Calculated properties

Experiment gives AsPr (Fm-3m) a formation enthalpy of -73.4 kcal/mol (NaCl structure). With SCAN, we obtain for B1 AsPr an E_form of -1.71 eV per atom.
Experiment gives ZrMo2 (Fd-3m) a formation enthalpy of -17.4 kJ/mol, or -0.06011 eV/atom (powder, high-temperature direct synthesis calorimetry). With HSEsol, we obtain for C15 ZrMo2 (space group Fd-3m) an E_form of -0.12 eV per atom.
Calculations on KV4O10 (space group Cmcm) with rVV10 yield an E_form of -2.51 eV per atom.
With PBE0, we obtain for IrSe2 (space group Pnma) an E_form of -0.51 eV per atom.
Calculations on alpha-O6SrTa2 with BLYP yield an E_form of -3.19 eV per atom.
With optB88-vdW, we obtain for AuCdCsS2 (space group Cmme) an E_form of -0.82 eV per atom.
In experiments on NiSc (Pm-3m), the formation enthalpy is -0.4633 eV/atom (powder, direct synthesis calorimetry). With vdW-DF-cx, we obtain for NiSc (space group Pm-3m) an E_form of -0.53 eV per atom.
With r2SCAN+D4, we obtain for Cu3LiS4Ti (space group P-43m) an E_form of -0.96 eV per atom.
Calculations on vacancy-ordered double perovskite Cs2SnBr6 (space group Fm-3m) with r2SCAN yield an E_form of -1.45 eV per atom.
When AgTi2 (I4/mmm) is measured, the formation enthalpy is -6.901 kJ/mol (powder, direct synthesis calorimetry). With r2SCAN, we obtain for AgTi2 (space group I4/mmm) an E_form of -0.04 eV per atom.
As measured, STh (Fm-3m) has a formation enthalpy of -395.4 kJ/mol (298.15 K). With vdW-DF-cx, we obtain for STh (space group Fm-3m) an E_form of -1.96 eV per atom.
With r2SCAN, we obtain for As3Sn4 (space group R-3m) an E_form of -0.05 eV per atom.